delta-WN (space group P-6m2) (at 4 GPa) was studied in DFT-PBE, where its lattice constant a equals 2.856 Å, its lattice constant c equals 2.897 Å, its density equals 16.06 g/cm³, its mean distance to the nearest neighbour equals 2.194 Å, its shortest distance from W to its first shell of neighbours equals 2.194 Å and its longest distance from W to its first shell of neighbours equals 2.194 Å. When WN (hexagonal, P-6m2) at ambient pressure is measured, the density is 15940 kg/m³. When WN (hexagonal, WC type (Bh), P-6m2) is measured, a = 2.893, c = 2.826 Å (possibly oxygen-containing).

β-WP2 (biaxial ε_∥ = +1.2%, (001) plane) was studied in DFT-PBE, where its lattice constant a equals 3.227 Å, its lattice constant b equals 11.35 Å, its lattice constant c equals 4.962 Å, its density equals 8.986 g/cm³, its mean distance to the nearest neighbour equals 2.287 Å and its shortest distance from W to its first shell of neighbours equals 2.511 Å. When WP2 (orthorhombic Cmc2_1, Cmc21) is measured, a = 3.164, c = 4.98 Å (powder X-ray diffraction, on the paper's own axes). When unstrained WP2 (MoP2 type, Cmc21) is measured, the density is 9.17 g/cm³.

Nb3CN2 (space group P-6m2) (-1.5% biaxial strain in the (0001) plane) was studied in DFT-PBE, where its lattice constant a equals 2.946 Å, its lattice constant c equals 8.653 Å, its density equals 8.137 g/cm³, its mean distance to the nearest neighbour equals 2.217 Å, its shortest distance from C to its first shell of neighbours equals 2.222 Å and its longest distance from C to its first shell of neighbours equals 2.222 Å.

Within DFT-PBE, Sr2HfSnO6 (space group P4/mmm) (at a pressure of 16 GPa) is found to have a lattice constant a of 4.022 Å, a lattice constant c of 7.989 Å, a density of 7.303 g/cm³, a mean distance to the nearest neighbour of 2.162 Å, a shortest distance from Sn to its first shell of neighbours of 1.977 Å and a longest distance from Sn to its first shell of neighbours of 2.011 Å.

HfTi3Si4 (space group Pm) (+0.75% biaxial strain in the (001) plane) was studied in DFT-PBE, where its lattice constant a equals 5.117 Å, its lattice constant b equals 3.708 Å, its lattice constant c equals 6.599 Å, its density equals 5.761 g/cm³, its mean distance to the nearest neighbour equals 2.523 Å and its shortest distance from Ti to its first shell of neighbours equals 2.576 Å.

Within DFT-PBE, Ge5Si (space group P3m1) (biaxial ε_∥ = +0.75%, (11-20) plane) is found to have a lattice constant a of 4.061 Å, a lattice constant c of 9.960 Å, a density of 4.592 g/cm³, a mean distance to the nearest neighbour of 2.469 Å, a shortest distance from Si to its first shell of neighbours of 2.443 Å and a longest distance from Si to its first shell of neighbours of 2.474 Å.

ZrNbCN (space group P4mm) was studied in DFT-PBE, where its lattice constant a equals 3.220 Å, its lattice constant c equals 18.18 Å, its density equals 7.407 g/cm³, its mean distance to the nearest neighbour equals 2.248 Å, its shortest distance from N to its first shell of neighbours equals 2.233 Å and its longest distance from N to its first shell of neighbours equals 2.333 Å.

A sheet of CaMg2I6 was studied in DFT-PBEsol, where its lattice constant a equals 4.215 Å, its lattice constant b equals 22.08 Å, its mean distance to the nearest neighbour equals 2.936 Å and its height between the outermost atoms equals 3.524 Å.

Within DFT-PBE, RbO4I (space group F-43m) is found to have a lattice constant a of 8.502 Å, a density of 2.987 g/cm³ and a mean distance to the nearest neighbour of 2.089 Å. When RbO4I (tetragonal, I41/a) is measured, the density is 3.918 g/cm³ (given as specific gravity).

NbWTe4 (space group P-6m2) ([1-100] axis strained uniaxially by -1%) was studied in rev-vdW-DF2, where its lattice constant a equals 3.576 Å, its lattice constant c equals 13.93 Å, its density equals 8.418 g/cm³, its mean distance to the nearest neighbour equals 2.763 Å, its shortest distance from Te to its first shell of neighbours equals 2.740 Å and its longest distance from Te to its first shell of neighbours equals 2.794 Å.

NiWO4 (space group P2/c) (biaxial ε_∥ = -3%, (100) plane) was studied in DFT-PBEsol, where its lattice constant a equals 4.691 Å, its lattice constant b equals 5.456 Å, its lattice constant c equals 4.760 Å, its density equals 8.355 g/cm³, its mean distance to the nearest neighbour equals 1.876 Å and its shortest distance from O to its first shell of neighbours equals 1.820 Å. Experiment gives NiWO4 (monoclinic wolframite, P2/c) a = 4.599, c = 4.907 Å (diffraction, on the paper's own axes).

Within DFT-PBE, HfTa2Si6 (space group C222) (biaxial ε_∥ = +1.6%, (010) plane) is found to have a lattice constant a of 4.946 Å, a lattice constant b of 8.329 Å, a lattice constant c of 6.784 Å, a density of 8.423 g/cm³, a mean distance to the nearest neighbour of 2.625 Å and a shortest distance from Si to its first shell of neighbours of 2.600 Å.

ordered InP0.5Sb0.5 (space group R3m) ([0001] axis strained uniaxially by -1.5%) was studied in DFT (r2SCAN), where its lattice constant a equals 4.417 Å, its lattice constant c equals 21.38 Å, its density equals 5.272 g/cm³, its mean distance to the nearest neighbour equals 2.624 Å, its shortest distance from P to its first shell of neighbours equals 2.543 Å and its longest distance from P to its first shell of neighbours equals 2.650 Å.

HfNiGeSi (space group Pmn21) (biaxial ε_∥ = +1.2%, (010) plane) was studied in DFT-PBEsol, where its lattice constant a equals 3.926 Å, its lattice constant b equals 5.644 Å, its lattice constant c equals 5.353 Å, its density equals 9.462 g/cm³, its mean distance to the nearest neighbour equals 2.451 Å and its shortest distance from Ni to its first shell of neighbours equals 2.342 Å.

Co8Sb3As (space group P4mm) (spins ferromagnetic) was studied in DFT-PBEsol, where its lattice constant a equals 3.704 Å, its lattice constant c equals 11.87 Å, its density equals 9.298 g/cm³ and its mean distance to the nearest neighbour equals 2.459 Å.

Y2GaSbN4 (space group P3m1) (at a pressure of 3 GPa) was studied in DFT-PBE, where its lattice constant a equals 3.839 Å, its lattice constant c equals 10.12 Å, its density equals 5.469 g/cm³, its mean distance to the nearest neighbour equals 2.136 Å and its mean distance from the Sb site to its 4 nearest neighbours equals 2.197 Å.